* Sc4In2YN7 (R3m): PET-MAD-S 1.6+D3(BJ) (machine-learned potential) lowest zone-centre optic mode frequency (negative when imaginary) 71.44 cm^-1, mean κ_lat (T = 300 K) 11.18 W m-1 K-1, in-plane (⊥ c) lattice thermal conductivity at 300 K 12.67 W m-1 K-1, phonon thermal conductivity along the c-axis at 300 K 8.191 W m-1 K-1, mean κ_lat of the monoisotopic crystal at T = 300 K 11.19 W m-1 K-1
* half-Heusler ScPtSb: DFT (PBEsol) a-axis lattice constant 6.313 Å, mass per unit volume 9.552 g/cm³, mean distance to the closest neighbouring atom 2.734 Å, average distance d_avg from Sc to the 4 nearest atoms 2.734 Å; vs expt.: a = 6.312 Å (powder)
* Si5C3 (R3m), under uniaxial strain of +2% in the [0001] direction: DFT (r2SCAN) (remark: doubtful) total energy per atom referenced to zero strain 6.697 meV/atom
* Y2Pt2Ni (Immm): DFT (r2SCAN) (remark: doubtful: the average over energy may be far from the value at the Fermi level itself, and can even change the other way) mean density of states in a window of roughly ±0.2 eV centred on E_F 0.870 states/eV per atom